Calculated properties

With r2SCAN meta-GGA, we obtain for Co2 Ge2 Ni1 (R3m) a mean atomic volume of 11.8 Å³/atom.

Calculations on M'-LuTaO4 with DFT (PBEsol) yield a mean atomic volume of 11.8 Å³/atom. In experiments on it, the volume is 11.92 Å³/atom (diffraction).

With MACE-MPA-0 (machine-learned potential), we obtain for VRh (P4/mmm) a mean atomic volume of 13.7 Å³/atom. When it is measured, the volume is 13.58 Å³/atom (diffraction).

Calculations on YZr2N3 (P-3m1) with HSE06 hybrid DFT yield a mean atomic volume of 12.6 Å³/atom.

With HISS, we obtain for zinc-blende InSb (F-43m) (+1% uniaxial strain along [110]) a mean atomic volume of 34.5 Å³/atom. When unstrained InSb (F-43m) is measured, the volume is 33.98 Å³/atom (diffraction).

Calculations on S2 Sn5 Te3 (Cm) with HSE06 hybrid DFT yield a mean atomic volume of 29.6 Å³/atom.

Calculations on Si1 Zr2 (I4/mcm) with AM05 yield a mean atomic volume of 18.8 Å³/atom. Experimentally, it has a volume of 19.39 Å³/atom (diffraction).

With r2SCAN+rVV10, we obtain for Al1 Fe1 Mn1 W1 (F-43m) a mean atomic volume of 12.2 Å³/atom.

With r2SCAN+rVV10, we obtain for Fe2 Re2 Sc1 Ti1 (Imm2) (remark: doubtful) a mean atomic volume of 15.1 Å³/atom.

With PET-OMat-S (machine-learned potential), we obtain for Al2 Co1 Pt2 Ru1 Ti2 (C222) (remark: doubtful: it relaxed to a cell whose proportions differ from the given one's by over 8%) a mean atomic volume of 14.3 Å³/atom.

With rVV10, we obtain for InGaSe2Te (Cm) a mean atomic volume of 29.2 Å³/atom.

With HSE06 hybrid DFT, we obtain for Al1 Ga3 La4 (Cm) a mean atomic volume of 28.7 Å³/atom.